First-principles data

MoSSe [P3m1, #156], (0001) in-plane biaxial strain of -0.75% / HSE06@PBE / calculated min. direct gap 1.464 eV
ordered AlP0.25As0.75 [Amm2, #38], strained +5.4% in shear between [001] and [010] / r2SCAN+rVV10 / strain energy 12.10 meV per atom / shear stress component 3.244 GPa
CO2 [P42/mnm] / PW91 / E − E(P6422) 667.9 meV per atom
WMoO6 [P4/nmm] / PBEsol / lattice constant a 5.302 Å / c-axis length 7.936 Å / ρ 5.593 g/cm³ / ⟨dNN⟩ 1.815 Å / smallest first-neighbour distance of oxygen 1.731 Å / distance from O to its farthest first-shell neighbor 1.902 Å
ordered HgS0.5Se0.5 [R-3m, #166] / PBE / density of states N(E) averaged over approximately EF ± 0.2 eV 0.510 states/eV per atom / average vF 4.965 10⁵ m/s
Mg3Zn2Cd3S8 [Pm, #6] / r²SCAN / formation energy from the elements -1.15 eV/atom
Mg2CdZnO4 [P3m1, #156], P3m1 atomic arrangement with 20% mixed pairs / PET-OMat-S (machine-learned potential) / V/N 13.4 Å³/atom
ordered Ga0.75Al0.25P [R3m, #160], (0001) in-plane biaxial strain of +2.4% / PBE / calculated VBM–CBM gap 1.16 eV
CdPbSSe [Pmm2] / PBEsol / V/N 31.2 Å³/atom
RuPtAg2Al8 [C2, #5] / revPBE / V/N 17.0 Å³/atom
CuNbO3 [R3c, #161] / PBE (remark: doubtful: it includes the strain energy of another functional's geometry) / formation energy from the elements -1.88 eV/atom
LiZrPt2 [Fm-3m, #225], external pressure of 2 GPa / PW91 / density of states N(E) averaged over approximately EF ± 0.2 eV 0.483 states/eV per atom / average vF 7.383 10⁵ m/s
PdNi9Al2 [P4/mmm, #123], (001) in-plane biaxial strain of -3% / WC / calculated VBM–CBM gap 0.00 eV
ordered Ta0.5Nb0.5Bi [Pc, #7] / PBEsol / V/N 22.4 Å³/atom
monoclinic Ga2S3 [Cc, #9] / PBEsol / formation energy from the elements -0.69 eV/atom [measured: formation enthalpy = -516 kJ/mol (298 K, thermochemical tables)]
IrAuZn2Ge2 [R3m] / LDA / density of states N(E) averaged over approximately EF ± 0.2 eV 0.397 states/eV per atom
BaPbHf2O6 [P4/mmm] / PBEsol / V/N 14.1 Å³/atom
Rh [Fm-3m] / PBEsol / compression modulus 291 GPa [measured: bulk modulus = 266.5 GPa (300 K)]
ScInYGaN4 [P2/m, #10], ε = +1.6% along [100], all other strain components zero / PBEsol / strain energy 2.718 meV per atom / axial stress under uniaxial loading (tensile positive) 4.782 GPa
Sr2NbTiO6 [P4/mmm, #123] / LAK (remark: doubtful: it includes the strain energy of another functional's geometry) / formation energy from the elements -3.32 eV/atom
ordered Zr0.25Ti0.75O2 [P2/m, #10], (100) in-plane biaxial strain of -1.5% / PBE / distance from O to its farthest first-shell neighbor 2.133 Å / relative change in the (100) interplanar spacing 1.855 %
MgCoGeO4 [Imma, #74], (010) biaxial strain, ε∥ = +1%, ε⊥ = 0 / LDA / largest on-site spin moment 2.494 μB
GaInNSb [R3m, #160] / rev-vdW-DF2 / V/N 20.2 Å³/atom
CuAlC2O6 [R-3] / r²SCAN / V/N 9.1 Å³/atom
Ga2AlAs3 [I-4m2, #119], uniaxially strained by +1% along [110] / PBE / calculated min. direct gap 0.581 eV
ZrV4N5 [I4/mmm] / LDA / V/N 9.1 Å³/atom
MnFePdNi5 [Amm2, #38] / PBE / lattice constant a 3.612 Å / b 7.242 Å / c-axis length 7.278 Å / ρ 8.909 g/cm³ / ⟨dNN⟩ 2.500 Å / smallest first-neighbour distance of iron 2.469 Å
Pb3SeTe2 [P-6m2], on the lattice of Ca3SeTe2 / rev-vdW-DF2 / compression modulus 69 GPa
Ag4OS [P-43m, #215] / PBEsol / formation energy from the elements -0.02 eV/atom
NaNO3 [R32, #155], strained +2.25% in shear between [1-100] and [0001] / GW (G0W0 from PBE) / calculated min. direct gap 7.827 eV
In5Sb4Bi [Imm2, #44], (001) in-plane biaxial strain of -0.75% / PET-OMat-S (machine-learned potential) / strain energy 0.516 meV per atom / mean in-plane normal stress in the tension-positive convention -0.301 GPa
PdAs2 [I4/mmm, #139], (001) in-plane biaxial strain of +1.2% / PBE+D3(BJ) (remark: without LO-TO splitting) / highest phonon wavenumber at q = 0 (without LO–TO splitting) 165 cm^-1